First-principles data

Calculations on K2NiF4-type Ca2SiO4 in I4/mmm with HSE06 yield a largest principal value of the lattice thermal conductivity tensor at 300 K (HSE06, phonon BTE) of 16.85 W/mK.
With HSE06+D3, we obtain for SnSb2Te4 in R-3m (temperature: 300) (remark: k-mesh untested) a largest principal value of the lattice thermal conductivity tensor at 300 K (HSE06, phonon BTE) of 2.04 W/mK, a mean lattice contribution to the thermal conductivity at 300 K with all elements monoisotopic (Boltzmann equation, HSE06) of 1.84 W/mK, a BTE-calculated a-axis lattice thermal conductivity κ_L at T = 300 K at the HSE06 level of 2.04 W/mK, a bb component of the lattice thermal conductivity tensor at 300 K (BTE with HSE06 force constants) of 2.04 W/mK and a κ_L along c at 300 K (HSE06, phonon BTE) of 1.41 W/mK. In experiments on it, the thermal conductivity is 0.56 W/(m K) (320 K, less the electrons' part).
Calculations on Cu2ZnSnTe2Se2 in C2 with HSE06 yield a largest principal value of the lattice thermal conductivity tensor at 300 K (HSE06, phonon BTE) of 5.62 W/mK.
Calculations on strontianite (SrCO3) in Pnma with HSE06 yield a largest principal value of the lattice thermal conductivity tensor at 300 K (HSE06, phonon BTE) of 2.56 W/mK.
Calculations on Sc2SeS2 in Fddd (temperature: 300) with HSE06 yield a largest principal value of the lattice thermal conductivity tensor at 300 K (HSE06, phonon BTE) of 5.35 W/mK, a mean lattice contribution to the thermal conductivity at 300 K with all elements monoisotopic (Boltzmann equation, HSE06) of 5.13 W/mK, a four-phonon scattering fraction for heat-carrying phonons at 300 K (BTE, HSE06) of 3.9 %, a cutoff MFP giving half of the total lattice thermal conductivity at 300 K by the BTE with the HSE06 hybrid functional of 59.0 nm, a BTE-calculated a-axis lattice thermal conductivity κ_L at T = 300 K at the HSE06 level of 5.35 W/mK and a bb component of the lattice thermal conductivity tensor at 300 K (BTE with HSE06 force constants) of 5.01 W/mK.
With HSE06, we obtain for SrMg2Ga2N4 in P4/m (temperature: 300) a largest principal value of the lattice thermal conductivity tensor at 300 K (HSE06, phonon BTE) of 12.86 W/mK, a mean lattice contribution to the thermal conductivity at 300 K with all elements monoisotopic (Boltzmann equation, HSE06) of 7.69 W/mK, a four-phonon scattering fraction for heat-carrying phonons at 300 K (BTE, HSE06) of 9.4 %, a cutoff MFP giving half of the total lattice thermal conductivity at 300 K by the BTE with the HSE06 hybrid functional of 22.6 nm, a BTE-calculated a-axis lattice thermal conductivity κ_L at T = 300 K at the HSE06 level of 4.87 W/mK and a bb component of the lattice thermal conductivity tensor at 300 K (BTE with HSE06 force constants) of 4.87 W/mK.
Calculations on SrAl4O7 in C2/c (temperature: 300) with HSE06 yield a largest principal value of the lattice thermal conductivity tensor at 300 K (HSE06, phonon BTE) of 10.55 W/mK, a mean lattice contribution to the thermal conductivity at 300 K with all elements monoisotopic (Boltzmann equation, HSE06) of 8.21 W/mK, a four-phonon scattering fraction for heat-carrying phonons at 300 K (BTE, HSE06) of 5.3 %, a cutoff MFP giving half of the total lattice thermal conductivity at 300 K by the BTE with the HSE06 hybrid functional of 50.9 nm, a BTE-calculated a-axis lattice thermal conductivity κ_L at T = 300 K at the HSE06 level of 6.95 W/mK and a bb component of the lattice thermal conductivity tensor at 300 K (BTE with HSE06 force constants) of 7.11 W/mK.
Calculations on inverse spinel Zn2SnO4 in Imma with HSE06 yield a largest principal value of the lattice thermal conductivity tensor at 300 K (HSE06, phonon BTE) of 14.43 W/mK and a κ_L enhancement of the isotopically pure crystal over natural abundance at 300 K in HSE06 of 1.73 %.
With HSE06, we obtain for Y2O2Se in P-3m1 (temperature: 300) a largest principal value of the lattice thermal conductivity tensor at 300 K (HSE06, phonon BTE) of 14.75 W/mK, a mean lattice contribution to the thermal conductivity at 300 K with all elements monoisotopic (Boltzmann equation, HSE06) of 14.71 W/mK, a four-phonon scattering fraction for heat-carrying phonons at 300 K (BTE, HSE06) of 5.1 %, a cutoff MFP giving half of the total lattice thermal conductivity at 300 K by the BTE with the HSE06 hybrid functional of 36.8 nm, a BTE-calculated a-axis lattice thermal conductivity κ_L at T = 300 K at the HSE06 level of 14.75 W/mK and a bb component of the lattice thermal conductivity tensor at 300 K (BTE with HSE06 force constants) of 14.75 W/mK.
With HSE06, we obtain for AgCdGaTe3 in Cm (temperature: 300) a largest principal value of the lattice thermal conductivity tensor at 300 K (HSE06, phonon BTE) of 2.40 W/mK, a mean lattice contribution to the thermal conductivity at 300 K with all elements monoisotopic (Boltzmann equation, HSE06) of 2.26 W/mK, a four-phonon scattering fraction for heat-carrying phonons at 300 K (BTE, HSE06) of 22.2 %, a cutoff MFP giving half of the total lattice thermal conductivity at 300 K by the BTE with the HSE06 hybrid functional of 89.6 nm, a BTE-calculated a-axis lattice thermal conductivity κ_L at T = 300 K at the HSE06 level of 2.22 W/mK and a bb component of the lattice thermal conductivity tensor at 300 K (BTE with HSE06 force constants) of 2.40 W/mK.
Calculations on KScGe2O6 in C2/c with HSE06 yield a largest principal value of the lattice thermal conductivity tensor at 300 K (HSE06, phonon BTE) of 5.97 W/mK.
Calculations on AgZn2AlS4 in I-42m with HSE06 yield a largest principal value of the lattice thermal conductivity tensor at 300 K (HSE06, phonon BTE) of 5.61 W/mK.
Calculations on Mg2SnGeN4 in Pc (temperature: 300, grain: 20) with HSE06 yield a largest principal value of the lattice thermal conductivity tensor at 300 K (HSE06, phonon BTE) of 48.15 W/mK, a mean lattice contribution to the thermal conductivity at 300 K with all elements monoisotopic (Boltzmann equation, HSE06) of 49.00 W/mK, a four-phonon scattering fraction for heat-carrying phonons at 300 K (BTE, HSE06) of 2.0 %, a cutoff MFP giving half of the total lattice thermal conductivity at 300 K by the BTE with the HSE06 hybrid functional of 368.6 nm, a BTE-calculated a-axis lattice thermal conductivity κ_L at T = 300 K at the HSE06 level of 42.46 W/mK and a bb component of the lattice thermal conductivity tensor at 300 K (BTE with HSE06 force constants) of 45.81 W/mK.
Calculations on Gd3CuO6 in P-1 (temperature: 300, grain: 20) with HSE06 (remark: without scattering by spins) yield a largest principal value of the lattice thermal conductivity tensor at 300 K (HSE06, phonon BTE) of 3.88 W/mK, a mean lattice contribution to the thermal conductivity at 300 K with all elements monoisotopic (Boltzmann equation, HSE06) of 3.43 W/mK, a BTE-calculated a-axis lattice thermal conductivity κ_L at T = 300 K at the HSE06 level of 3.70 W/mK, a bb component of the lattice thermal conductivity tensor at 300 K (BTE with HSE06 force constants) of 3.60 W/mK and a κ_L along c at 300 K (HSE06, phonon BTE) of 2.93 W/mK.
With HSE06, we obtain for K2HgSnSe4 in I-42m a largest principal value of the lattice thermal conductivity tensor at 300 K (HSE06, phonon BTE) of 1.25 W/mK and a κ_L enhancement of the isotopically pure crystal over natural abundance at 300 K in HSE06 of 1.1 %.
With HSE06, we obtain for rhombohedral PrZnPO a largest principal value of the lattice thermal conductivity tensor at 300 K (HSE06, phonon BTE) of 10.94 W/mK.